## ZrN (P63/mmc)
r2SCAN+rVV10 results
remark: doubtful
⟨v_F⟩: 4.902 10⁵ m/s

## forsterite (magnesium orthosilicate), at p = 4.5 GPa
GGA-PBEsol results
remark: without LO-TO splitting
ω_max(Γ): 988 cm^-1
experimental value: Mg2SiO4 (Pnma) at ambient pressure: highest zone-centre phonon 987 cm⁻¹ (single crystal, infrared reflectivity)

## Ti2NbN3 (Immm), -1.5% strain applied along the [100] axis
GGA-PBE results
computed band gap E_g: 0.00 eV

## HfVO4 (Pc), -0.75% biaxial strain in the (010) plane
GGA-PBEsol results
lattice parameter along the a axis: 4.857 Å
lattice parameter b: 4.898 Å
unit cell dimension c: 5.259 Å
ρ: 7.841 g/cm^3
average nearest-neighbor distance: 1.890 Å
shortest center-to-vertex distance in the Hf coordination polyhedron: 2.037 Å

## CrFeNiZn (P4mm)
optB86b-vdW results
computed band gap E_g: 0.00 eV

## ZrSi3C2Ge2 (P3m1)
r2SCAN+rVV10 results
atomic volume: 15.1 Å³ per atom

## MnSe (manganese selenide) (P6_3/mmc), at p = 16 GPa
r²SCAN results
remark: not the ground state; doubtful: it relaxed to a cell whose proportions differ from the given one's by over 8%
lowest zone-center optical phonon frequency (negative if imaginary): 162.5 cm^-1

## NaCuH2S2 (Pccm), biaxially strained by +0.5% in the (010) plane
HSE03 results
computed E_g^dir: 2.821 eV

## Ti2Pb3C3Sn2 (R3m)
SevenNet-l3i5 (machine-learned potential) results
atomic volume: 21.3 Å³ per atom

## BiSbTe3, sheet, in-plane strain: +2%, biaxial
GGA-PBEsol results
electron affinity χ: 4.72 eV

## Sr2BiNbO6 (P4/mmm)
r²SCAN results
remark: doubtful: it includes the strain energy of another functional's geometry
enthalpy of formation: -2.45 eV/atom

## Ca2MgPbGe2 (P-4m2), ordering with P-4m2 symmetry, 100% of pairs unlike
GGA-PBE results
DOS near E_F (about ±0.4 eV): 0.404 states/eV per atom

## V3S4Se2 (P-3m1), +0.5% strain applied along the [11-20] axis
PBE+D3(BJ) results
remark: doubtful
net spin moment: 0.15 Bohr magnetons per atom

## TaS2, sheet, +1.5% biaxial strain in its plane
PET-MAD-S 1.6 (machine-learned potential) results
remark: without LO-TO splitting
ω_max(Γ): 371 cm^-1

## half-Heusler LuNiBi
MACE-MPA-0 (machine-learned potential) results
atomic volume: 21.9 Å³ per atom

## D022 vanadium trialuminide
PET-MAD-S 1.6 (machine-learned potential) results
remark: without LO-TO splitting
ω_max(Γ): 402 cm^-1

## ordered Sn0.5Si0.5O2 (P2_1), shear strain of +5.4% between the [100] and [010] directions
RPBE results
average electron effective mass: 0.58 m₀

## Sn3Ge3N8 (Pm)
GGA-PBE results
shortest center-to-vertex distance in the Sn coordination polyhedron: 1.999 Å
longest Sn bond length in the first coordination shell: 2.091 Å

## ordered CdSe0.75Te0.25 (Cm), shear strain of +1.12% between the [010] and [100] directions
HSE06@PBE results
computed band gap E_g: 1.04 eV

## LaRh2As2 (P4/nmm), biaxially strained by -0.75% in the (001) plane
LAK results
computed band gap E_g: 0.00 eV
experimental value: unstrained LaRh2As2 (tetragonal CaBe2Ge2-type, P4/nmm): band gap 0 eV (metallic, no gap)

## AlP2N3 (C2/m)
r²SCAN results
DOS near E_F (about ±0.4 eV): 0.139 states/eV per atom

## zinc blende gallium nitride, biaxially strained by +2.4% in the (001) plane
Stillinger-Weber (force field) results
atomic volume: 11.8 Å³ per atom
experimental value: unstrained GaN (P63mc): volume 11.52 Å³/atom (diffraction)

## MgGeFe4O8 (F-43m), spins ferromagnetic
GGA-PBEsol results
DOS near E_F (about ±0.4 eV): 0.451 states/eV per atom
spin polarization ratio near the Fermi energy: -68.94 %
max. atomic spin moment m_s: 3.574 Bohr magnetons

## WTe2 (tungsten ditelluride), sheet, in-plane strain: +0.5%, biaxial
GGA-PBEsol results
average nearest-neighbor distance: 2.711 Å
geometric thickness (center to center of the outermost atoms): 3.608 Å
shortest center-to-vertex distance in the Te coordination polyhedron: 2.711 Å
longest Te bond length in the first coordination shell: 2.711 Å

## Sn2FeNbO6 (P4/mmm), at p = 6 GPa
GGA-PBE results
net spin moment: 0.24 Bohr magnetons per atom

## Co3AsO4F3 (R3)
PBE+U results
net spin moment: 0.00 Bohr magnetons per atom

## Ru3IrO8 (C2/m), biaxially strained by -1.5% in the (001) plane
MACE-MPA-0 (machine-learned potential) results
atomic volume: 10.9 Å³ per atom

## wurtzite InN (P63mc)
GGA-PBEsol results
bulk modulus K: 135 GPa
experimental value: bulk modulus 126 GPa (wurtzite)

## GeSb2Se4, sheet
DFT-LDA results
enthalpy of formation: -0.17 eV/atom

## 1T-hafnium diselenide (P-3m1)
DFT-LDA results
lowest zone-center optical phonon frequency (negative if imaginary): 103.3 cm^-1

## hexagonal cadmium selenide
GGA-PBEsol results
remark: without LO-TO splitting
ω_max(Γ): 190 cm^-1

## In3GaTe4 (I422)
DFT-LDA results
atomic volume: 28.3 Å³ per atom